Computed values

Sr2TiO4 (P21/c) was studied in r²SCANh, where its volume per atom equals 15.4 Å³/atom. In experiments on Sr2TiO4 (I4/mmm), the volume is 13.58 Å³/atom (diffraction). CsBi2GaO5 (C2/m) was studied in DFT-HSE06, where its calculated band gap equals 3.36 eV.